Simulation summary

Calculations on TiV2Fe3 [No. 164] with GGA-PBEsol yield a magnetic moment of 0.25 μ_B/atom.

Calculations on Bi2O2Se [I4/mmm] with MACE-MPA-0 (machine-learned potential) yield a mean atomic volume of 19.1 Å3/atom. In the lab, it shows a volume of 18.49 Å³/atom (diffraction).